DFT results

DFT (LDA) gives InGaAlN3 in P3m1 (-1% uniaxial strain along [0001]) a theoretical minimum direct band gap of 0.919 eV.

DFT-PBEsol predicts that MgSe in I-4m2 has an average volume per atom of 26.2 Å3/atom.

DFT-r2SCAN gives AgHg<sub>2</sub>InSe<sub>4</sub> in I-42m, tetragonal (biaxial ε<sub>∥</sub> = -2%, (001) plane) a theoretical band-gap energy of 0.00 eV.

DFT-r2SCAN gives CsScCdI<sub>6</sub> in P312, trigonal an average volume per atom of 48.8 Å3/atom.

DFT-r2SCAN gives Pt<sub>8</sub>NiPd in P4/m, tetragonal (+1.6% biaxial strain parallel to (001), zero out-of-plane strain) (remark: doubtful: the run may have ended in a false, metastable or unconverged electronic or spin state) a density of states within about 0.2 eV of the Fermi energy of 1.385 states/eV per atom, an electron spin polarization in an energy window around E<sub>F</sub> of -24.69 %, a largest single-site spin moment (m<sub>max</sub>) of 1.103 μ_B and a strain energy E<sub>s</sub> of 12.00 meV per atom.

rMS-RPBEl predicts that BeGeN2 in I-42d has an average volume per atom of 9.3 Å3/atom.

DFT-PBEsol predicts that Pt<sub>2</sub>PdGe in Fmmm, orthorhombic has an E<sub>form</sub> of -0.40 eV atom⁻¹.

MN15 gives Te<sub>2</sub>Se in R3m, rhombohedral (pressurized to 0.5 GPa) a theoretical minimum direct band gap of 1.876 eV.

DFT-HSE06 predicts that Ca<sub>3</sub>SeC<sub>3</sub> in P-6m2, hexagonal (biaxial ε<sub>∥</sub> = +2%, (0001) plane) has a theoretical band-gap energy of 2.00 eV.

DFT-PBEsol gives K<sub>2</sub>HgSiSe<sub>4</sub> in I-42m, tetragonal (under uniaxial strain of +2.4% in the [001] direction, other dimensions fixed) a strain energy E<sub>s</sub> of 3.399 meV per atom and an applied uniaxial stress (σ > 0 for tension) of 1.694 GPa.

DFT-r2SCAN gives Na<sub>3</sub>In<sub>2</sub>GaO<sub>6</sub> in C2/m, monoclinic (same cell size and shape as Ag<sub>3</sub>In<sub>2</sub>GaO<sub>6</sub>) a ⟨d<sub>NN</sub>⟩ of 2.060 Å and a mean bond length between the Na site and its 2 nearest neighbours of 2.072 Å.

LAK gives Ag<sub>3</sub>Al<sub>5</sub> in Fmm2, orthorhombic (remark: doubtful) a density of states within about 0.2 eV of the Fermi energy of 0.342 states/eV per atom.

DFT-PBEsol gives BaCuSn in P4/nmm, tetragonal an E<sub>form</sub> of -0.41 eV atom⁻¹.

DFT-PBEsol gives Sr<sub>2</sub>IrNi<sub>2</sub> in Immm, orthorhombic (remark: without LO-TO splitting) a maximum zone-center phonon frequency (no LO-TO splitting) of 228 cm⁻¹.

DFT-PBEsol gives Ga<sub>2</sub>S<sub>3</sub> (gallium(III) sulfide) in Fddd, orthorhombic an average volume per atom of 18.7 Å3/atom. In experiments on Ga2S3 (Cc), the volume is 21.34 Å³/atom (294 K, diffraction).

DSH gives KAlTe<sub>2</sub> in C2, monoclinic a theoretical band-gap energy of 3.80 eV.

DFT-r2SCAN predicts that L21 TiCu<sub>2</sub>Al (under uniaxial strain of +3% in the [110] direction, other dimensions fixed) has a lowest q = 0 optical phonon frequency ν<sub>opt</sub> (minus sign if imaginary) of 123.7 cm⁻¹.

DFT-HSE06 predicts that CdTiBr<sub>6</sub> in R-3, rhombohedral has a theoretical band-gap energy of 2.16 eV.

DFT-HSE06 gives In<sub>2</sub>AsSb in C2/m, monoclinic a theoretical band-gap energy of 0.00 eV. In the lab, InAs0.50Sb0.50 (alloy, zinc blende, F-43m) shows a band gap of 0.11 eV (film, 5 K, magneto-infrared transmission).

PET-OMat-S (machine-learned potential) gives Nb2CrMn in Fm-3m (-2% uniaxial strain along [001]) (remark: without LO-TO splitting) a maximum zone-center phonon frequency (no LO-TO splitting) of 263 cm⁻¹.

GFN1-xTB (tight binding) gives Al4NP2As in Amm2 an incompressibility of 71 GPa.

r2SCAN+D3(BJ)-ATM predicts that LiI (lithium iodide) in P6<sub>3</sub>/mmc, hexagonal has a lowest q = 0 optical phonon frequency ν<sub>opt</sub> (minus sign if imaginary) of -106.9 cm⁻¹, an average high-frequency dielectric constant of 3.224, a long-wavelength refractive index n<sub>∞</sub> averaged over polarisation directions of 1.796 and a birefringence n<sub>∥</sub> − n<sub>⊥</sub> relative to the optic axis of 0.102. In experiments on LiI (Fm-3m), the electronic permittivity is 3.8 (tabulated) and the refractive index is 1.95 (activated scintillator).

r2SCAN+rVV10+SOC gives Rb2NaInBr4 in P2/m an E<sub>form</sub> of -1.73 eV atom⁻¹.

DFT (LDA) predicts that ZrAl<sub>2</sub>Ga in I4/mmm, tetragonal has a lowest q = 0 optical phonon frequency ν<sub>opt</sub> (minus sign if imaginary) of 67.06 cm⁻¹.

HSE12s gives CaNiC in P4<sub>2</sub>/mmc, tetragonal (same cell size and shape as CaNiN) (remark: without LO-TO splitting) a maximum zone-center phonon frequency (no LO-TO splitting) of 897 cm⁻¹.

evGW0@r2SCAN gives Ge<sub>2</sub>C<sub>3</sub> in C2/m, monoclinic (same cell size and shape as Si<sub>2</sub>C<sub>3</sub>) a theoretical band-gap energy of 1.04 eV.

PBEsol+SOC predicts that NaFeO3 in R-3c (on the lattice of NaRuO3) has a largest single-site spin moment (m<sub>max</sub>) of 2.242 μ_B and a magnitude of the largest atomic orbital magnetic moment of 0.000 μ_B.

PET-MAD-S 1.6 (machine-learned potential) predicts that Ga<sub>3</sub>AlN<sub>4</sub> in I-42m, tetragonal has a mean κ<sub>lat</sub> (T = 300 K) of 117.0 W m-1 K-1, a lattice thermal conductivity perpendicular to the c axis at 300 K of 118.1 W m-1 K-1, a c-axis κ<sub>lat</sub> at 300 K of 114.9 W m-1 K-1 and a mean κ<sub>lat</sub> of the monoisotopic crystal at T = 300 K of 128.2 W m-1 K-1.

PBEsol+SOC gives SrPdSb in P63/mmc a density of states within about 0.2 eV of the Fermi energy of 0.818 states/eV per atom.

rVV10 predicts that Sn<sub>2</sub>Bi<sub>2</sub>Te<sub>5</sub> in P-3m1, trigonal has an incompressibility of 36 GPa.

MS0 gives PbGe<sub>3</sub>Si<sub>2</sub>N<sub>8</sub> in R-3m, rhombohedral a hole effective mass m<sub>h</sub>* harmonically averaged over directions of 0.722 mₑ.

DFT (LDA) predicts that In<sub>5</sub>P<sub>3</sub>Sb<sub>2</sub> in I-4m2, tetragonal (remark: doubtful: it includes the strain energy of another functional's geometry) has an E<sub>form</sub> of -0.11 eV atom⁻¹.